Calculations on MgCd₂HgSe₄ [P3m1, #156] with LDA yield a volume of 26.8 Å³/atom.

With EAM (force field), we obtain for D03 triiron aluminide (under biaxial strain of -2% in the (111) plane) a volume of 12.2 Å³/atom.

With rev-vdW-DF2, we obtain for Ge4Zn2O4Br3Cl [P1] (at 2 GPa) a volume of 17.6 Å³/atom.

With PET-MAD-S 1.6 (machine-learned potential), we obtain for Hf₅Ir₄Pd [P4/mmm, #123] a volume of 17.4 Å³/atom.

With rigid-ion Morse (force field), we obtain for Sr2SnO4 [P42/ncm] (+2.4% biaxial strain in the (001) plane) a volume of 15.5 Å³/atom.

With EAM (force field), we obtain for NiAu₂ [Cmmm, #65] (ordered Amm2 structure) (remark: doubtful: it relaxed to a cell whose proportions differ from the given one's by over 8%) a volume of 15.1 Å³/atom.

Calculations on Ta₂CoAl₃ [R3̄m, #166] with PBEsol yield a volume of 14.4 Å³/atom.

With HSE06, we obtain for Sr3IrC3P2N [Pm] a volume of 21.7 Å³/atom.

With MACE-MPA-0 (machine-learned potential), we obtain for Zr₂Nb₂Cr₆CoNi [P2/m, #10] a volume of 14.3 Å³/atom.

With PBEsol, we obtain for MgRuCuZn [Pmmm, #47] a volume of 13.6 Å³/atom.

Calculations on BaCu2S2 [I4/mmm] (-0.75% uniaxial strain along [110]) with r²SCAN yield a volume of 19.1 Å³/atom. Experimentally, unstrained BaCu2S2 (Pnma) has a volume of 19.51 Å³/atom (diffraction).

With PBEsol, we obtain for TaGe [Cmmm, #65] a volume of 18.8 Å³/atom.